Computed values

PBE run on CaNi2P2 (100) surface (I4/mmm), 7.7 Å slab finished: work function = 3.9 eV
LDA run on alpha-SnS (Pnma) (remark: doubtful: it includes the strain energy of another functional's geometry) finished: energy of formation = -0.5 eV per atom [experiment: formation enthalpy -101.8 kJ/mol, or -0.5275 eV/atom (298 K)]
PBEsol0 run on ordered AlAs0.5Sb0.5 (P3m1) finished: calculated widest gap near the Fermi level = 1.761 eV, calculated gap between filled and empty levels = 1.761 eV
r2SCAN run on Sn3Ge (P3m1), (11-20) surface, 6.8 Å film, hydrogen-capped finished: surface energy relative to the bulk and H2 molecules = 0.414 J/m²
PBE+D3(BJ) run on α-PbO2-type GeO2 (Pbcn), (100) surface, 4.3 Å film (remark: doubtful: it includes the strain energy of another functional's geometry) finished: surface energy = 2.0 J/m²
HSE06 run on TiGeO4 (Cmmm), neutral O vacancy (next to 1 Ge and 2 Ti), 24-atom cell finished: calculated widest gap near the Fermi level = 2.230 eV, calculated gap between filled and empty levels = 2.230 eV
PBEsol run on Al3AsInSb3 (11-20) surface (R3m), 4.3 Å slab finished: calculated smallest direct gap = 1.041 eV
PBEsol run on wurtzite zinc oxide (10-10) surface, 11.2 Å slab finished: ionization potential = 5.9 eV [experiment: ionisation energy 7.82 eV ((10-10) face)]
PBE+D3(BJ) run on beta-Si3N4 (P63/m), (0001) surface, 4.4 Å film (remark: doubtful: it includes the strain energy of another functional's geometry) finished: surface energy = 3.2 J/m² [experiment: Si3N4 (phase not stated): mean surface energy 1.8 J/m² (powder, clean, not oxidised)]
HSE06@PBE run on S6Sn2Zr (C2/m), 2D sheet, 1 ML finished: electron affinity = 5.3 eV
PBE+D3(BJ) run on titanium trisulfide (P2_1/m) finished: energy of formation = -1.1 eV per atom
rigid-ion Morse (force field) run on ordered Sn0.5Si0.5O2 (P2_1) (remark: doubtful: it relaxed to a cell whose proportions differ from the given one's by over 8%) finished: elastic Debye temperature = 363.9 K
PBEsol run on AlCuGa, film with its surfaces parallel to the (110) planes, thickness of about 8 Å, with substitution of the outermost Al by Si finished: mean distance to the nearest neighbour = 2.456 Å, height between the outermost atoms = 6.128 Å, distance from a replaced site to the nearest atom of the rest of the film = 2.410 Å
PBEsol run on ordered Hf0.5Zr0.5O2 (100) surface (I-4m2), 4.0 Å slab finished: ionization potential = 7.4 eV
PBE run on perovskite O3TiY (Pnma) finished: volume = 12 Å³ per atom [experiment: volume 11.55 Å³/atom (293 K, diffraction)]
PET-OMat-S (machine-learned potential) run on Cu4InGa3O8 (P2/m), Zn substituting for Cu (site 1 of 2), 1 in 8 finished: substitution energy = 0.0 eV
PBE+D3(BJ) run on ordered TiCl1.5Br1.5 (R3), 2D sheet, 1 ML (remark: doubtful) finished: work function = 5.2 eV
PBEsol run on pyrite-type palladium diantimonide finished: density of states within about 0.4 eV of the Fermi level = 0.326 states/eV per atom
r2SCAN+rVV10 run on AlB2-type zirconium diboride (11-20) surface, 7.9 Å slab finished: density of states within about 0.2 eV of the Fermi level = 0.396 states/eV per atom
PBEsol run on S2SeTeTi2, 2D sheet finished: mean distance to the nearest neighbour = 2.470 Å, height between the outermost atoms = 3.435 Å, mean distance from Se to its 3 nearest neighbours = 2.567 Å, mean distance from Te to its 3 nearest neighbours = 2.835 Å
LDA run on cesium hexafluorosilicate (Fm-3m) finished: calculated band gap = 7.5 eV
PBEsol run on rock salt tin antimonide (110) surface, 4.3 Å slab finished: work function = 4.7 eV
PBEsol run on Li5O5Ta (C2/m), substitutional fluorine impurity at the oxygen site (site 2 of 3), 10% F substitution finished: largest spin moment on one atom = 0.348 μB
PBE run on Ni (Fm-3m), (001) surface, 5.3 Å film finished: surface energy = 2.2 J/m² [experiment: Ni (Fm-3m): mean surface energy 1.9 J/m² (at high temperature, weighted wire creep)]